| Crystal | Space group | Functional | Result | experiment |
|---|---|---|---|---|
| monoclinic NaTl3Pu2Se6 | C2/m | r²SCAN+rVV10 | volume 28.8 Å³ per atom | - |
| tetragonal NaSrNb2O6F | I-4m2 | r2SCAN | nearest neighbours (Nb–O) 1.77 Å; nearest neighbours (Na–O) 2.32 Å; nearest neighbours (Nb–F) 2.40 Å; nearest neighbours (Sr–O) 2.69 Å | - |
| hexagonal Fr2RbAs | P6_3/mmc | r²SCAN+rVV10 | volume 47.1 Å³ per atom | - |
| LaPt2In | P63/mmc | r2SCAN | electrons per atom (filled shells, La 5d) 2.1; band centre from the Fermi level (filled shells, La 5d) -2.89 eV; electrons per atom (filled shells, La 4f) 0.2; band centre from the Fermi level (filled shells, La 4f) -2.42 eV; electrons per atom (filled shells, Pt 5d) 9.0; band centre from the Fermi level (filled shells, Pt 5d) -3.15 eV | - |
| monoclinic CoNi3Ge4 | Pm | r2SCAN | mean interband ε2 from 800 to 2500 nm 23 | - |
| Ca3Si2O7 | P21/c | r²SCAN shifted to the HSE06 gap | refractive index at 589 nm (at 57° from a) 1.66; refractive index at 589 nm (along b) 1.67; refractive index at 589 nm (at 28° from c) 1.67 | refractive index 1.644 (rankinite, at 589 nm, biaxial crystal) |
| monoclinic C13H20Cl2N2Ru | Cc | r²SCAN+rVV10 | electron density of states mass 7.0 m_e; effective density of conduction states at 300 K 4.6e+20 per cm³; distance to the next conduction band 0.03 eV; hole mass 12 m_e; hole density of states mass 13 m_e; effective density of valence states at 300 K 1.2e+21 per cm³ | - |
| tetragonal Ba4Sr3Zn | P4/mmm | r2SCAN | elastic constant (C11) 28.8 GPa; elastic constant (C12) 0.4 GPa; elastic constant (C13) 7.0 GPa; elastic constant (C33) 23.2 GPa; elastic constant (C44) 9.6 GPa; elastic constant (C66) 1.9 GPa | - |
| orthorhombic OsNF3 | Cmcm | r²SCAN+rVV10 | calculated band gap 0.09 eV | - |
| cubic Li6CoBr8 | Fm-3m | r²SCAN+U | electron density of states mass 18 m_e; effective density of conduction states at 300 K 1.9e+21 per cm³; distance to the next conduction band of its spin 0.43 eV; hole mass 2.0 m_e; hole density of states mass 2.9 m_e; effective density of valence states at 300 K 1.2e+20 per cm³ | - |
| tetragonal Ca2CuAu3Ga4 | P-4m2 | r2SCAN | electrons per atom (filled shells, Cu 3d) 9.7; band centre from the Fermi level (filled shells, Cu 3d) -3.10 eV; electrons per atom (filled shells, Au 5d) 9.6; band centre from the Fermi level (filled shells, Au 5d) -5.34 eV; electrons per atom (filled shells, Ga 4s) 1.4; band centre from the Fermi level (filled shells, Ga 4s) -6.50 eV | - |
| tetragonal Ba4HgIn | P4/mmm | r2SCAN | absorption of a small sphere in water (400 to 700 nm) 39 μm²/μm³; absorption of a small sphere in water (700 to 1350 nm) 8.4 μm²/μm³ | - |
| monoclinic Mg2MnPd3 | C2/m | r2SCAN | electrons per atom (filled shells, Mn 3d) 5.4; band centre from the Fermi level (filled shells, Mn 3d) -3.56 eV; electrons per atom (filled shells, Pd 4d) 9.6; band centre from the Fermi level (filled shells, Pd 4d) -3.46 eV | - |
| Y2Ni2Ag | Cmmm | r2SCAN | electrons per atom (filled shells, Y 4d) 2.2; band centre from the Fermi level (filled shells, Y 4d) -2.21 eV; electrons per atom (filled shells, Ni 3d) 8.9; band centre from the Fermi level (filled shells, Ni 3d) -1.88 eV; electrons per atom (filled shells, Ag 4d) 9.8; band centre from the Fermi level (filled shells, Ag 4d) -5.08 eV | - |
| monoclinic Rb3Tm2BiS6 | C2/m | r²SCAN+rVV10 | mean Bader basin volume (Rb) 27.0 Å³; mean Bader basin volume (Tm) 14.7 Å³; mean Bader basin volume (Bi) 22.0 Å³; mean Bader basin volume (S) 31.6 Å³ | - |
| orthorhombic Sr3Al2Si2 | Immm | r2SCAN | states at the Fermi level 0.27 per eV per atom | - |
| monoclinic La2PtCu | P2_1/m | r2SCAN | electrons per atom (filled shells, La 5d) 2.2; band centre from the Fermi level (filled shells, La 5d) -2.18 eV; electrons per atom (filled shells, La 4f) 0.2; band centre from the Fermi level (filled shells, La 4f) -2.13 eV; electrons per atom (filled shells, Pt 5d) 8.9; band centre from the Fermi level (filled shells, Pt 5d) -3.54 eV | - |
| orthorhombic Pd6Au5Te | Immm | r2SCAN | reflectance (450 nm) 51 %; reflectance (550 nm) 57 %; reflectance (633 nm) 60 %; reflectance (650 nm) 61 % | - |
| triclinic C10H7ClN4O7 | P-1 | r²SCAN+rVV10 | electron mass (along a) 8.7 m_e | - |
| Ta2NbTe4Se2 | P3m1 | r²SCAN+rVV10 | energy of formation -0.58 eV per atom | - |
| hexagonal BaNi2Ga9 | P6/mmm | r2SCAN | interband ε2 (0.5 eV) 78; interband ε2 (0.75 eV) 52; interband ε2 (1 eV) 44; interband ε2 (1.25 eV) 52; interband ε2 (1.5 eV) 57; interband ε2 (2 eV) 32 | - |
| tetragonal BiSc4Te3 | I4/mmm | r²SCAN+rVV10 | absorption of a small sphere in water (400 to 700 nm) 14 μm²/μm³; absorption of a small sphere in water (700 to 1350 nm) 16 μm²/μm³ | - |
| trigonal LiYPd2P2 | P-3m1 | r2SCAN | field gradient Vzz (Li) 0.06 ×10²¹ V/m²; field gradient's asymmetry (Li) 0.00; quadrupole coupling size (Li) 0.063 MHz; highest NQR line (Li) 0.031 MHz; field gradient Vzz (Y) 0.20 ×10²¹ V/m²; field gradient's asymmetry (Y) 0.00 | - |
| C15 EuPd2 | - | r2SCAN | net moment 2.35 μB per atom | net moment 2.33 μB/atom (by magnetisation measurements, on a single crystal) |